DFT results

Formula, Symmetry, System, Theory, Remark, Result, lab value
rhombohedral FeF3, -, -, r2SCAN+U, -, bulk elastic modulus 25 GPa, "bulk modulus = 12 GPa (powder, high-pressure energy-dispersive X-ray diffraction)"
orthorhombic Ni2BaSi2, Cmcm, -, "r2SCAN, for the best-conducting or the mean polarisation", above a zero of ε1 at 0.81 eV that is too damped to count, lowest plasmon energy for the most conductive or the average polarisation 11.50 eV, -
Al2S3, I41/amd, -, Boltzmann equation in r2SCAN, -, "ratio of coherence conductivity κ_c to total lattice thermal conductivity κ_L at 300 K (BTE with the r2SCAN functional) 10.06 %; ratio of maximum to minimum directional lattice thermal conductivity at 300 K from the Boltzmann transport equation with the r2SCAN functional 1.06; minimum over directions of the lattice thermal conductivity κ_l at 300 K from r2SCAN Boltzmann transport 5.82 W/(m·K); average phonon broadening relative to mode frequency at 300 K from the BTE with the r2SCAN functional 1.51 %; directionally averaged lattice thermal conductivity κ_L at 300 K from the r2SCAN phonon BTE 6.05 W/(m·K); direction-averaged κ_L (r2SCAN, 300 K, 20 nm grains) 2.27 W/(m·K)", -
tetragonal BeGeN2, I-42d, temperature: 300, r²SCAN, -, "κ_L along the highest-κ direction at 300 K (r2SCAN, BTE) 88.18 W/(m·K); Tr(κ_L)/3 of the isotopically pure material at 300 K (BTE, r2SCAN functional) 95.26 W/(m·K); proportion of heat-carrying phonon scattering due to four-phonon interactions in an r2SCAN BTE calculation at 300 K 1.2 %; phonon mean free path at 50% cumulative lattice thermal conductivity at 300 K (BTE, r2SCAN) 256.8 nm; lattice thermal conductivity along the a axis at 300 K from the Boltzmann transport equation with r2SCAN 74.18 W/(m·K); b-axis lattice thermal conductivity at 300 K from the Boltzmann transport equation with r2SCAN 74.18 W/(m·K)", -
tetragonal Sn2La4O, I4/mmm, -, "Meep, on r2SCAN", -, extinction ratio of the wire-grid polariser at a wavelength of 365 nm 21.4 dB; transmission of the wire grid at 365 nm 65 %, -
orthorhombic ZnMgS2, Pna2_1, -, r2SCAN+rVV10, -, m_h* along the heaviest direction 1.74 m_0; VB1–VB2 splitting at the VBM 0.00 eV; smallest energy separation to the next band among states near the valence band maximum 0.00 eV; magnitude of the exchange splitting of the valence band edge 0.00 eV, -
cubic ZrO2, Fm-3m, -, r2SCAN+rVV10, -, mass per unit volume 6.25 g cm⁻³; decomposition energy (negative if stable) 46 meV per atom; cohesive energy 7.63 eV per atom, "density = 5.9 g/cm³ (cubic, stabilised with CaO); ZrO2 (P21/c): cohesive energy = 7.59 eV per atom (atomization enthalpy at 298 K, from measured heats, thermochemical cycle)"
rhombohedral BaZr4As6O24, R-3, temperature: 300, Boltzmann equation in r2SCAN, -, directionally averaged lattice thermal conductivity κ_L at 300 K from the r2SCAN phonon BTE 0.91 W/(m·K); minimum over directions of the lattice thermal conductivity κ_l at 300 K from r2SCAN Boltzmann transport 0.86 W/(m·K); ratio of maximum to minimum directional lattice thermal conductivity at 300 K from the Boltzmann transport equation with the r2SCAN functional 1.15; mean relative phonon linewidth at 300 K (r2SCAN) 6.4 %; ratio of coherence conductivity κ_c to total lattice thermal conductivity κ_L at 300 K (BTE with the r2SCAN functional) 63.12 %, -
cubic SnCoNb, F-43m, -, r²SCAN, -, hydrostatic piezoelectric coefficient d_h 0.0 pC/N; largest shear piezoelectric strain constant 21.6 pC/N; max. thickness-shear k² 10.0 %, -
rhombohedral Zn2TeS, R3m, -, r2SCAN+rVV10, -, mass per unit volume 5.11 g cm⁻³; decomposition energy (negative if stable) 83 meV per atom; cohesive energy 2.91 eV per atom, -
monoclinic MgSbF5, C2/c, -, r²SCAN, -, cell volume per atom 14.2 A^3/atom, -
tetragonal In2AgAsSe2, I-4m2, -, r2SCAN+rVV10, without scattering by electrons, "lattice thermal conductivity along the a axis at 300 K from the Boltzmann transport equation with r2SCAN 1.64 W/(m·K); b-axis lattice thermal conductivity at 300 K from the Boltzmann transport equation with r2SCAN 1.64 W/(m·K); lattice thermal conductivity along the c axis at 300 K (BTE, r2SCAN) 0.73 W/(m·K); Tr(κ_L)/3 of the isotopically pure material at 300 K (BTE, r2SCAN functional) 1.34 W/(m·K); κ_L along the highest-κ direction at 300 K (r2SCAN, BTE) 1.64 W/(m·K)", -
orthorhombic TiLaO3(001) surface, Pnma, -, r2SCAN+rVV10, -, surface energy 1.42 J/m2, -
rhombohedral Ti5C4O, R-3m, -, r²SCAN, -, shear elastic modulus 171 GPa; modulus of elasticity in tension 417 GPa, -
Ag2TiO3, C2/c, -, "HSE06 with spin-orbit coupling where it matters, averaged at 300 K, over all directions", -, direction-averaged hole mass from HSE06 3.29 m_0, -
Hf3SiO8, C2, -, HSE06, -, magnetic moment 0.00 μ_B/atom, -
CdSiP2, I-42d, "temperature: 300, mass of: Cd, mass: 48.0", "Boltzmann equation in r2SCAN+rVV10, with Cd's mass set to 48", -, "coherence fraction κ_C/(κ_P + κ_C) at 300 K from r2SCAN BTE calculations with one element's mass modified 0.82 %; relative weight of four-phonon processes in the scattering of heat-conducting phonons at 300 K after changing the mass of one atomic species (r2SCAN Boltzmann transport) 10.1 %; phonon MFP at 50% κ_L accumulation at 300 K from the r2SCAN BTE with the atomic mass of one element modified 311.2 nm; lattice thermal conductivity along the a axis at 300 K from the Boltzmann transport equation in r2SCAN with the atomic mass of one element changed 19.31 W/(m·K); b-direction κ_ph at 300 K from the Peierls–Boltzmann equation at the r²SCAN level, with one element assigned a different atomic mass 19.31 W/(m·K); phonon thermal conductivity in the c direction at 300 K from the BTE with r2SCAN force constants and one element assigned a different mass 18.94 W/(m·K)", -
kaolinite Al2Si2O9H4, -, -, Boltzmann equation in r2SCAN+D4, -, r2SCAN+vdW average phonon linewidth-to-frequency ratio at 300 K 47.7 %, -
hexagonal Zn5Dy(11-22) surface, P6/mmm, -, r²SCAN, -, work function φ 4.20 eV, -
tetragonal SnIn2ZnP4, I-42m, -, evGW0, -, calculated E_gap 1.60 eV, -
orthorhombic HfRb2O3, Cmcm, -, r²SCAN, -, cell volume per atom 19.3 A^3/atom, -
Tl2SrSe2, P-3m1, -, r²SCAN, -, heat of formation -1.21 eV per atom, -
LuCu6O8I, Fm-3m, -, r2SCAN+U, -, bulk elastic modulus 155 GPa, -
rhombohedral ScLa4Te5, R-3m, -, r2SCAN+rVV10, -, cell volume per atom 31.9 A^3/atom, -
rhombohedral CaBa3Si8, R32, -, r²SCAN, -, mass per unit volume 3.83 g cm⁻³; decomposition energy (negative if stable) 34 meV per atom; cohesive energy 4.21 eV per atom, -
spinel Cr2CdS4, Fd-3m, -, the RPA on formation and cohesion (on r2SCAN's orbitals), -, compound formation energy from RPA total energies -0.92 eV per atom; cohesive energy E_coh from ACFDT-RPA 3.67 eV per atom, -
monoclinic Y3Se2S2, C2/m, -, PBEsol, -, ρ(300 K) 34.1 μΩ cm, -
tetragonal MoTa2, I4/mmm, -, revTPSS, -, cell volume per atom 16.8 A^3/atom, -
rhombohedral GaSiTe, R-3m, -, r2SCAN+rVV10, -, "lattice thermal conductivity along the a axis at 300 K from the Boltzmann transport equation with r2SCAN 33.66 W/(m·K); b-axis lattice thermal conductivity at 300 K from the Boltzmann transport equation with r2SCAN 33.66 W/(m·K); lattice thermal conductivity along the c axis at 300 K (BTE, r2SCAN) 2.40 W/(m·K); phonon mean free path at 50% cumulative lattice thermal conductivity at 300 K (BTE, r2SCAN) 149.2 nm; Tr(κ_L)/3 of the isotopically pure material at 300 K (BTE, r2SCAN functional) 26.69 W/(m·K); proportion of heat-carrying phonon scattering due to four-phonon interactions in an r2SCAN BTE calculation at 300 K 15.7 %", -
AlB2-type TiB2(11-22) surface, -, -, r²SCAN, -, work function φ 4.33 eV, "TiB2 (P6/mmm): work function = 3.95 eV (probably effective work function, thermionic emission)"
cubic RhSbSe(211) surface, P2_13, -, r2SCAN+rVV10, may be polar, surface energy 1.51 J/m2, -
cubic ZrBa6O8, Fm-3m, -, r²SCAN, -, integrated molar absorption coefficient of the strongest IR line 4600 km/mol per formula unit; ΣI_IR/V (all modes) 37.55 km/mol per Å³; strength of the most intense infrared absorption line normalised to the summed strength of all lines 39 %; maximum phonon frequency ω_max at the Gamma point (no NAC) 544 cm-1, -